Compound; Symmetry; System; Functional; Remark; Result; experiment
ordered In0.5Al0.25Ga0.25Te0.25Se0.75; Cm, no. 8; -; MS0; doubtful: it includes the strain energy of another functional's geometry; E_mix (ref. In2AlGaSe4 and In2AlGaTe4, both Cm) 6.162 meV/atom; -
Na4SiCN4; C2/m; -; r²SCAN+SOC; doubtful: it includes the strain energy of another functional's geometry; ΔE_f -0.4 eV/atom; -
hexagonal LiO; -; -; r2SCAN meta-GGA; -; cell volume per atom 8 Å3/atom; volume 8.37 Å³/atom (diffraction)
TaCo2P2 (tantalum cobalt phosphide); P-3m1, no. 164; -; r2SCAN meta-GGA; -; frequency of the lowest Γ-point optical mode (negative values denote imaginary frequencies) 143.7 cm-1; -
LaRuNAs; P4/nmm; -; HSE06 hybrid DFT; without LO-TO splitting; highest optical phonon frequency at Γ 674 cm-1; -
ordered Bi2S1.5Se0.5Te; R3m, no. 160; -; rVV10; -; ΔE_f -0.4 eV/atom; -
ordered LiMg0.5Hg0.5Sb; P-4m2, no. 115; -; PET-OMAD-S (machine-learned potential); -; "elastic tensor component C44 22.87 GPa; ν (Hill average) 0.278; longitudinal sound velocity v_l (polycrystalline) 3.409 km/s; polycrystalline transverse sound velocity 1.890 km/s; θ_D^el 217.0 K"; -
AlN (aluminum nitride); Fm-3m, no. 225; +2.4% shear strain between [110] and [001]; AM05; -; "total energy per atom referenced to zero strain 4.685 meV/atom; shear stress τ 7.555 GPa"; -
ordered In0.2Al0.8P; R3m, no. 160; -; DFT-LDA; -; computed lowest direct band-gap energy E_dir 1.863 eV; -
IrRh; R-3m; -; DFT-LDA; -; "density of states within about 0.2 eV of the Fermi energy 1.095 states/eV per atom; ⟨v_F⟩ 6.315 10⁵ m/s"; -
ordered ZrIn0.5Al0.5; P4/mmm, no. 123; -; HISS; -; "density of states within about 0.2 eV of the Fermi energy 0.467 states/eV per atom; ⟨v_F⟩ 5.594 10⁵ m/s; shear modulus (VRH average) 63.88 GPa; Young's modulus E in the Hill approximation 159.9 GPa; elastic tensor component C11 192.5 GPa; elastic tensor component C12 70.20 GPa"; -
V2Fe3Al intermetallic; P4/mmm, no. 123; -; WC; -; magnetic moment 0.2 μB per atom; -